| crystal | space group | case | functional | theoretical Eg [eV] | experiment |
|---|---|---|---|---|---|
| PbSn | R-3m, rhombohedral | (11-20) face, 5.1 Å slab | PBE | 0.00 | - |
| BN | P-6m2, hexagonal | ultrathin sheet, 1-layer slab | PBE0 | 6.31 | BN (P-6m2): optical gap 5.83 eV (film, 1 layer, UV-vis absorption) |
| Cu2Sb-type MnAlGe | P4/nmm, tetragonal | (100) face, 3.9 Å slab | PBEsol | 0.00 | bulk MnAlGe (P4/nmm): band gap 0 eV (metallic, no gap) |
| CdO | Fm-3m | (001) surface, 18.8 Å film | PBEsol | 0.00 | bulk CdO (Fm-3m): optical gap 2.1 eV (mostly optical gaps, may exceed electronic gap) |